orthorhombic NbPdSi (Pnma, orthorhombic), neutral Va(Pd) by r2SCAN meta-GGA → change of the net moment by a vacancy 0.00 μB
tetragonal DyNbO4 (dysprosium niobate) (I41/a, tetragonal) by HSE06 hybrid DFT (remark: 4f levels left out) → theoretical band gap 5.46 eV; vs measured: DyNbO4 (monoclinic fergusonite, C2/c): band gap 4.9 eV (powder, 300 K, diffuse reflectance)
orthorhombic lithium gallium selenide by HSE06 hybrid DFT → theoretical least direct gap 3.26 eV, theoretical band gap with spin-orbit coupling 3.15 eV; vs measured: band gap 3.66 eV (at 80 K, from the optical absorption edge, on a single crystal), band gap 3.57 eV
rhombohedral K4MgF6 (11-20) (R-3c, rhombohedral) by r²SCAN+rVV10 → surface energy 0.41 J/m2
tetragonal HfGeO4 (hafnium germanate) (I41/amd, tetragonal) by HSE06 hybrid DFT → electronic permittivity 3.78, lowest optical vibration at Γ 124 cm⁻¹, highest vibration at Γ, with the longitudinal shift 930 cm⁻¹
monoclinic BiInO4 (P21/c, monoclinic) by r2SCAN meta-GGA → shear modulus 67 GPa, Young's modulus 175 GPa
tetragonal HgPb3 (P4/mmm, tetragonal) by r²SCAN+rVV10 → net magnetic moment 0.00 μB/atom
orthorhombic Ti3GeO8 (Immm, orthorhombic) by HSEsol → theoretical band gap 3.10 eV